First-principles data

compound; symmetry; case; method; remark; result; experiment
tetragonal NaLi₂CuO₂; #107; -; GW (G₀W₀@PBE); -; calculated minimum direct band gap 4.428 eV; -
trigonal PbZnSSe; #156; pressure: 4 GPa; HSE06@PBE; -; calculated E_g 1.15 eV; -
rhombohedral InAl₂GaO₆; #146; +3% biaxial strain parallel to (0001); DFT (PBE); -; ε_s 16.1; -
trigonal PtFe₅; #164; fixed PtCu₅ cell; revPBE; -; magnetic moment 2.22 μB per atom; -
WMo2N3; C2/m; C2/m order with 33% unlike pairs; r2SCAN meta-GGA; -; volume per atom 10.0 A^3/atom; -
tetragonal Hg₄SeTe₃; #121; -; PET-MAD-S 1.6 (machine-learned potential); -; formation energy -0.22 eV atom⁻¹; -
CsCl-type AlPd; -; -0.8% [110] uniaxial strain; DFT (PBE); -; volume per atom 14.6 A^3/atom; -
Co2Rh; I4/mcm; -; vdW-DF-C09; -; magnetic moment 1.32 μB per atom; -
rock-salt ZrS; -; -; MACE-MPA-0 (machine-learned potential); -; volume per atom 17.9 A^3/atom; ZrS (P4/nmm): volume = 19.88 Å³/atom (diffraction)
Fe6GeSi; P4/mmm; -; DFT-LDA; -; calculated E_g 0.00 eV; -
monoclinic MgZn₃O₄; #8; +1.5% biaxial strain parallel to (001); DFT (PBEsol); -; m_h* (harmonic average over directions) 0.596 m_e; -
rhombohedral SbNiO₃; #167; -; MACE-MPA-0 (machine-learned potential); "doubtful: it relaxed to a cell whose proportions differ from the given one's by over 8%; without LO-TO splitting"; ω_max(Γ) 561 cm-1; -
rock-salt GeC; Fm-3m; -3% biaxial strain in the (001) plane; GFN1-xTB (tight binding); without LO-TO splitting; ω_max(Γ) 62 cm-1; -
cubic KAl₂Ga; #216; -; PET-MAD-S 1.6 (machine-learned potential); -; volume per atom 21.8 A^3/atom; -
orthorhombic TiWO₅; #31; +1.5% biaxial strain parallel to (100); PET-OMat-S (machine-learned potential); -; volume per atom 13.9 A^3/atom; -
rhombohedral TiSeTe; #160; -; PBE+D3(BJ); doubtful; c lattice constant 19.49 Å; -
tetragonal Fe₂CoNi; #123; -; DFT (PBEsol); -; "theoretical density 8.817 g/cm³; avg. NN distance r_NN 2.463 Å; a 3.563 Å; c lattice constant 3.403 Å; average distance from the Ni site to its 12 nearest neighbors 2.482 Å"; -
In2GaAlO6; R3; -4.5% biaxial strain in the (0001) plane, other dimensions held; DFT (PBEsol); -; "avg. NN distance r_NN 1.898 Å; shortest Al–neighbor distance in the first coordination shell 1.833 Å; longest Al–neighbour distance in the first coordination sphere 1.915 Å"; -
trigonal Cu₂ZnSiO₄; #164; -; r2SCAN meta-GGA; -; magnetic moment 0.04 μB per atom; -
rhombohedral LaPtZnGa; #160; -; r2SCAN meta-GGA; -; "average DOS within approximately ±0.2 eV of the Fermi level 0.584 states/eV per atom; mean Fermi velocity ⟨v_F⟩ 4.106 10⁵ m/s"; -
trigonal SnO₂; #154; -; HSE06@PBE; -; calculated E_g 3.40 eV; SnO2 (rutile, P42/mnm): band gap = 3.6 eV (single crystal)
monoclinic Co₄B₃; #15; pressure: 10 GPa; r2SCAN meta-GGA; -; magnetic moment 0.44 μB per atom; -
GaAlN2; R3m; +3% biaxial strain in the (0001) plane; DFT-LDA; -; "m_h* (harmonic average over directions) 0.593 m_e; strain energy per atom 27.33 meV/atom; mean in-plane stress (negative in compression) 12.95 GPa"; -
cubic GdPt₄In; #216; +1.5% biaxial strain parallel to (001); WC; -; "average DOS within approximately ±0.2 eV of the Fermi level 0.568 states/eV per atom; DOS spin polarization near E_F -1.65 %; max. atomic spin moment m_s 6.905 μB"; -
VSiCSn; R3m; -; rev-vdW-DF2; -; "theoretical density 5.589 g/cm³; avg. NN distance r_NN 2.134 Å; a 3.077 Å; c lattice constant 22.80 Å; average distance from the V site to its 7 nearest neighbors 2.892 Å"; -
Al2NP; P3m1; -; AM05; doubtful; "second-order elastic constant C44 49.89 GPa; VRH Poisson's ratio 0.293; hardness (Vickers, empirical estimate) 8.418 GPa; v_L (polycrystal) 8.320 km/s; transverse sound velocity v_t of the polycrystalline aggregate 4.504 km/s; elastic Debye temperature θ_D 607.5 K"; -
rhombohedral Li₂VBiO₆; #146; -; DFT (PBE); doubtful: it includes the strain energy of another functional's geometry; formation energy -1.70 eV atom⁻¹; -
orthorhombic LaBi₂; #64; -; MACE-MPA-0 (machine-learned potential); without LO-TO splitting; ω_max(Γ) 108 cm-1; -
Ti3W9Al4; C2; -; MACE-MPA-0 (machine-learned potential); -; lowest ω_opt(Γ) (< 0 if imaginary) 66.90 cm-1; -
trigonal PdPtSbAs; #156; -; PET-OMAD-S (machine-learned potential); -; lowest ω_opt(Γ) (< 0 if imaginary) 67.02 cm-1; -
orthorhombic PbSrTi₂O₆; #38; fixed BaSrTi₂O₆ cell; DFT (PBE); -; electron effective mass 0.76 m_e; -
hcp Ag; #194; +1.2% biaxial strain parallel to (10-10); SCC-DFTB (tight binding); -; "average DOS within approximately ±0.2 eV of the Fermi level 0.352 states/eV per atom; mean Fermi velocity ⟨v_F⟩ 11.25 10⁵ m/s; strain energy per atom 1.957 meV/atom; mean in-plane stress (negative in compression) 0.998 GPa"; -